DFT results

compound  space group  case  theory  result  measured
ZnCN2 (zinc carbodiimide)  I-42d  -  r²SCANh  calculated least direct gap 4.37 eV; density 5.77 g/cm³; energy above competing phases 378 meV/atom  -
elpasolite Cs2KAlF6  Fm-3m  -  r²SCAN0  calculated band gap 10.60 eV  -
UNi2Sn  Fm-3m  -  r2SCAN meta-GGA  largest atomic moment 1.92 μB; magnetisation 0.00 T; size of the spin polarisation at Fermi level 0.0 %; lead of parallel spins over the best other order -44 meV per magnetic atom  -
Cs2NaBi3  P6_3/mmc  -  r²SCAN+rVV10  formation energy -0.48 eV per atom  -
monoclinic NiTa2Se5  -  -  r²SCAN+rVV10  net magnetic moment 0.00 μB per atom  -
OsAsTe  P21212  -  r2SCAN meta-GGA  net magnetic moment 0.00 μB per atom  -
Rh2BiSb  P2_1/m  treated as non-magnetic  r2SCAN meta-GGA  formation energy -0.37 eV per atom  -
RuOs2B2  I4/mmm  -  r2SCAN meta-GGA  largest atomic moment 1.44 μB; magnetisation 0.00 T; size of the spin polarisation at Fermi level 0.0 %; lead of parallel spins over the best other order -60 meV per magnetic atom  -
Ca4SeS3  I-43m  -  an optimally tuned hybrid (PBE-based, with a spin-orbit correction)  calculated excess of the least direct gap over the band gap, by the optimally tuned hybrid 0.00 eV  -
Na5Zr2F13  C2/m  -  r²SCAN0  formation energy -3.68 eV per atom  -
LiOH·H2O  Pm  -  r²SCAN+rVV10  volume 7.4 Å³ per atom  LiH3O2 (C2/m): volume = 7.59 Å³/atom (diffraction)
Mn2F5  C2  -  r²SCAN+U  volume 12.5 Å³ per atom  -
Cs3CuO3  Cmcm  -  r²SCAN+rVV10  largest atomic moment 0.76 μB; magnetisation 0.00 T; lead of parallel spins over the best other order -2 meV per magnetic atom  -
Tl2HgF4  Cmmm  -  r²SCAN+rVV10  density 7.23 g/cm³; energy above competing phases 105 meV/atom; cohesive energy 3.00 eV/atom  -
Al3AsO6  P-3  -  r²SCAN+rVV10  density 4.03 g/cm³; energy above competing phases 16 meV/atom; cohesive energy 5.98 eV/atom  -
K2NbCl6  P21/c  -  r2SCAN meta-GGA  spin polarisation of a current along its best direction 0.0 %; largest altermagnetic splitting 0.00 eV; mean altermagnetic splitting 0.000 eV; lead of the best altermagnetic order over the best other -1.3 meV per magnetic atom  -
Pb2ZnF6  Fmm2  -  HSE06 hybrid DFT  net magnetic moment 0.00 μB per atom  -
CeRhGe2  Cmcm  -  r2SCAN meta-GGA  density 8.01 g/cm³; energy above competing phases 0 meV/atom; cohesive energy 5.17 eV/atom; states at Fermi level 0.69 per eV per atom  -
GaAsO4 (gallium(III) arsenate)  C222_1  -  r2SCAN meta-GGA  net magnetic moment 0.00 μB per atom  -
CsMo3Te6  P-1  treated as non-magnetic  r²SCAN+rVV10  volume 32.6 Å³ per atom  -
H-lanthanum orthoborate  P2_1/m  -  derived from the RPA on formation and cohesion (on PBEsol's orbitals)  formation energy per O atom by the RPA -5.43 eV  -
LiAlSi2N4  Pc  -  r2SCAN meta-GGA  density 3.13 g/cm³; energy above competing phases 2 meV/atom; cohesive energy 5.60 eV/atom  -
LaLuO3 (lanthanum lutetium oxide)  R3c  -  r2SCAN meta-GGA  electronic permittivity by r2SCAN 4.23  -
Tl2Ag2SiS4  C2/c  -  HSE06 hybrid DFT  calculated least direct gap 2.73 eV  -